Calculated properties

- monoclinic Li<sub>2</sub>CS<sub>3</sub> in C2/m: SevenNet-0 (machine-learned potential) formation energy -0.47 eV/atom
- hcp lithium metal: DFT-PBE volume 20.1 Å3/atom; vs lab value: volume = 21.34 Å³/atom (78 K, diffraction)
- monoclinic ScGa<sub>2</sub>AlN<sub>4</sub> in Pm: DFT-PBEsol mass per unit volume 4.696 g/cm³, avg. NN distance r<sub>NN</sub> 1.929 Å, cell parameter a 5.173 Å, b-axis length 3.240 Å, unit-cell edge length c 5.642 Å, ∠(a, c) of the conventional cell 90.11 deg
- NaCl-type lithium iodide, at a pressure of 2 GPa: DFT-PBEsol (remark: without LO-TO splitting) ω<sub>max</sub>(Γ) 201 cm-1; vs lab value: LiI (Fm-3m): highest zone-centre phonon = 144 cm⁻¹ (film, far-infrared transmission)